Calculated properties

[DFT-r2SCAN] monoclinic Hg3MgGe2Se8 (C2): calculated direct band gap = 0.830 eV
[PET-OMAD-S (machine-learned potential)] CsCl-type CsI (Pm-3m): V/N = 45.6 Å³/atom; vs measured: volume 47.62 Å³/atom (diffraction)
[WC] cubic RuCu intermetallic (Pm-3m), under 12 GPa: density of states within about 0.2 eV of the Fermi energy = 1.160 states/eV per atom, average vF = 4.009 10⁵ m/s
[DFT-PBE] cubic rubidium vanadium sulfide Rb4VS4 (P-43m), (110) biaxial strain, ε = -2%: density ρ = 2.933 g/cm^3, mean nearest-neighbour distance = 2.720 angstrom, shortest V nearest-neighbour distance = 2.246 angstrom, longest V bond length in the first coordination shell = 2.246 angstrom, out-of-plane strain ε⊥ for the (110) orientation = 1.799 %
[DFT-PBE] monoclinic vanadium iridium sulfide VIrS4 (P21/c), under 5 GPa: spin polarization near the Fermi level = 2.63 %, largest single-site spin moment (m_max) = 1.512 Bohr magnetons
[DFT-PBEsol] luzonite-type Ga3InAs4, +2.4% biaxial strain in (001), no Poisson relaxation: avg. in-plane stress (+ = tension) = 3.062 GPa
[PBE+D3] β-InSe, (0001) biaxial strain, ε = +0.8% (remark: doubtful: the gap is so narrow that the bands may be crossed or inverted): calculated bandgap = 0.06 eV; vs measured: InSe (P63/mmc): band gap 1.34 eV (as the energy of the lowest free exciton, at 17 K, by optical absorption, on a single crystal)
[DFT-PBE] cubic perovskite SnSrO3, uniaxially strained by -2% along [111]: V/N = 13.8 Å³/atom; vs measured: unstrained SnSrO3 (Pnma): volume 13.07 Å³/atom (diffraction)
[MACE-MPA-0 (machine-learned potential)] tetragonal molybdenum palladium germanide MoPdGe (P4/nmm): elastic stiffness coefficient c11 = 138.6 GPa, elastic stiffness coefficient c12 = 143.2 GPa, elastic stiffness coefficient c13 = 86.62 GPa, elastic stiffness coefficient c33 = 254.1 GPa, elastic stiffness coefficient c44 = 9.58 GPa
[DFT-PBEsol] cubic Ti4C3N (Pm-3m), ε = +3% along [001], all other strain components zero: mean nearest-neighbour distance = 2.135 angstrom, shortest C nearest-neighbour distance = 2.135 angstrom, longest C bond length in the first coordination shell = 2.199 angstrom
[DFT-PBE] TmNi6Te6Se2 (R-3): V/N = 20.9 Å³/atom
[DFT-r2SCAN] monoclinic hafnium tantalum carbide HfTaC2 (Cm), (001) biaxial strain, ε = -2%: density of states within about 0.4 eV of the Fermi energy = 0.236 states/eV per atom, avg. in-plane stress (+ = tension) = -14.90 GPa